Simulation summary

At the DFT-r2SCAN level, cerium zirconate (Fd$\bar{3}$m) shows a computed E$_{g}$^dir of 0.96 eV.

According to DFT-HSE06, beta-cadmium diphosphide has a computed E$_{g}$^dir of 2.30 eV and a computed band gap with SOC of 2.12 eV. In the lab, it shows a band gap of 2.06 eV (single crystal, 300 K).